Simulation summary

## monoclinic AlB4N3As2 (#8)
r2SCAN+rVV10 results
hole mass (harmonic mean over directions): 0.473 m_e

## trigonal Mg3SSeTe (#156), at 2 GPa
PBE results
lattice constant a: 4.215 Å
lattice constant c: 10.41 Å
density: 3.231 g/cm³
mean distance to the nearest neighbour: 2.534 Å
shortest distance from Te to its first shell of neighbours: 2.699 Å
longest distance from Te to its first shell of neighbours: 2.763 Å

## orthorhombic GeHf2O6 (#21)
PBE results
mean electronic relative permittivity: 2.631
long-wavelength refractive index (mean over directions): 1.622

## monoclinic Pb5SnS4Se2 (#12), -3% uniaxial strain along [010]
PBE results
energy relative to the unstrained cell: 4.848 meV/atom
uniaxial stress, positive in tension: -1.816 GPa

## GeSn2S3Se3, free-standing 2D crystal
r2SCAN results
mean distance to the nearest neighbour: 2.523 Å
height between the outermost atoms: 2.976 Å
lattice constant a: 6.367 Å
mean distance from the Ge site to its 3 nearest neighbours: 2.466 Å

## hexagonal LiInO2 (#187), at 4 GPa, started as P3m1
PBE results
enthalpy relative to the P-6m2 structure: 0.020 meV/atom

## YH3 (Fm-3m), +2.4% biaxial strain in the (001) plane
PBEsol results
density: 4.553 g/cm³
mean distance to the nearest neighbour: 2.218 Å
shortest distance from H to its first shell of neighbours: 2.218 Å
longest distance from H to its first shell of neighbours: 2.218 Å
strain normal to the (001) plane: -3.633 %
measured: unstrained YH3 (hexagonal, P-3c1): density 3.946 g/cm³

## zinc-blende SiGe (F-43m)
PBE results
volume: 21.9 Å³ per atom

## α-Al, at 3 GPa
MEAM (force field) results
volume: 16.0 Å³ per atom
measured: Al (Fm-3m) at ambient pressure: volume 16.41 Å³/atom (diffraction)

## NaYbS2 (R-3m), +2% uniaxial strain along [0001]
HSE06 results
remark: 4f levels left out
computed band gap: 3.26 eV
measured: unstrained NaYbS2 (R-3m): band gap 2.7 eV (optical absorption)

## orthorhombic Cs2SnBr2I4 (#44), +1.6% uniaxial strain along [001]
HSE06@PBE results
computed band gap: 1.24 eV
measured: Cs2SnBr2I4 (alloy, Fm-3m): band gap 1.4 eV (film, from diffuse reflectance spectra)

## rhombohedral SnSi4C5 (#160)
SevenNet-l3i5 (machine-learned potential) results
elastic constant C44: 95.73 GPa

## ZrPtS2Se2, free-standing 2D crystal, +0.75% biaxial strain in its plane
LDA results
electron effective mass: 0.39 electron masses

## hexagonal Ge2SiC (#187)
rev-vdW-DF2 results
lowest optical phonon at the zone centre (negative if imaginary): -208.3 cm⁻¹

## monoclinic CoPtSi2 (#6), at 6 GPa
PBEsol results
volume: 12.7 Å³ per atom

## Mg2CdZnO4 (P4/mmm)
SevenNet-l3i5 (machine-learned potential) results
lowest optical phonon at the zone centre (negative if imaginary): 99.00 cm⁻¹

## PbGePBr (Pmn21), -2% biaxial strain in the (010) plane
rev-vdW-DF2 results
energy relative to the unstrained cell: 5.057 meV/atom
mean in-plane stress, positive in tension: -1.593 GPa

## tetragonal WSe3 (#130)
PBEsol results
electron effective mass: 0.32 electron masses

## trigonal Fe3Co2Ni (#164), +2.25% biaxial strain in the (0001) plane
PBEsol results
lattice constant a: 4.045 Å
lattice constant c: 4.785 Å
density: 8.426 g/cm³
mean distance to the nearest neighbour: 2.390 Å
shortest distance from Ni to its first shell of neighbours: 2.392 Å
longest distance from Ni to its first shell of neighbours: 2.475 Å

## cubic PdCd3 (#221)
PBE results
density of states within about 0.2 eV of the Fermi level: 0.320 states/eV per atom

## cubic BAl3N4 (#215)
LDA results
volume: 9.0 Å³ per atom

## hexagonal GaSe (#194), +1% biaxial strain in the (11-20) plane
MS2 results
density of states within about 0.2 eV of the Fermi level: 0.298 states/eV per atom

## orthorhombic Mg2Sn2STe3 (#47), +3% biaxial strain in the (001) plane
PBEsol results
volume: 27.8 Å³ per atom

## GdVO4 (I41/amd), -1% biaxial strain in the (110) plane
LAK results
electron effective mass: 1.13 electron masses

## orthorhombic ZrNbGe2 (#71)
PW91 results
remark: doubtful: it includes the strain energy of another functional's geometry
formation energy: -0.41 eV per atom

## tetragonal Sr2ZrTiO6 (#123), at 5 GPa
PBE results
change in volume: -2.888 %

## Cu3PS4 (Pc)
PBEsol results
density of states within about 0.4 eV of the Fermi level: 0.479 states/eV per atom
energy relative to the Pmn21 order: 133.1 meV/atom

## Sb2Te3, free-standing 2D crystal, +0.8% uniaxial strain along a shortest lattice vector
PET-OMat-S (machine-learned potential) results
energy relative to the unstrained cell: 0.325 meV/atom
uniaxial stress, positive in tension: 0.359 N/m

## rhombohedral In6GaN2As5 (#160)
PET-MAD-S 1.6 (machine-learned potential) results
lowest optical phonon at the zone centre (negative if imaginary): 26.01 cm⁻¹

## cubic CoFe (#221), -1% uniaxial strain along [111]
PBEsol results
magnetic moment: 2.21 μB per atom
measured: unstrained CoFe (Pm-3m): saturation moment per atom 2.4 μB (nearly complete atomic order)

## monoclinic Ag2Nb4O11 (#12)
r2SCAN+rVV10 results
formation energy: -2.41 eV per atom

## rhombohedral In2Ga2P3As (#160), +3% biaxial strain in the (0001) plane, other dimensions held
RPBE results
energy relative to the unstrained cell: 18.22 meV/atom
mean in-plane stress, positive in tension: 3.556 GPa